DFT results

Mg2ZrO4 in Fd-3m, no. 227
functional: MACE-MPA-0 (machine-learned potential)
volume: 11.8 Å³ per atom

HgCdSTe in P3m1
functional: DFT (PBEsol)
remark: without LO-TO splitting
highest zone-center phonon: 240 cm⁻¹

TiIrCo2Si4 in Pm, no. 6
functional: DFT (PBEsol)
volume: 12.3 Å³ per atom

Cd3BiPAs2 in P-6m2
functional: r2SCAN+D3(BJ)
calculated band gap: 0.00 eV

InGaPSb in Pm, no. 6, (001) in-plane biaxial strain of -0.75%
functional: DFT-LDA
calculated band gap: 0.00 eV

cubic CaSiO3 perovskite in Pm-3m
functional: DFT (PBE)
volume: 9.4 Å³ per atom
experiment: CaSiO3 (P-1): volume 12.56 Å³/atom (diffraction)

WMo2 in C2/m, no. 12, (001) in-plane biaxial strain of -1%
functional: DFT (PBEsol)
volume: 15.3 Å³ per atom

chalcopyrite CdGeAs2 in I-42d, +1.5% biaxial strain in the (001) plane
functional: MACE-MPA-0 (machine-learned potential)
remark: without LO-TO splitting
highest zone-center phonon: 229 cm⁻¹
experiment: unstrained CdGeAs2 (I-42d): highest zone-centre phonon 273.7 cm⁻¹ (room-temperature micro-Raman)